Benchmark for C16H14N2O10 (P-1)

Volume
- calculated, r2SCAN+rVV10: 9.23 Å³/atom
- experiment: 10.25 Å³/atom (298 K, diffraction)
- experiment: 10.26 Å³/atom (298 K, diffraction)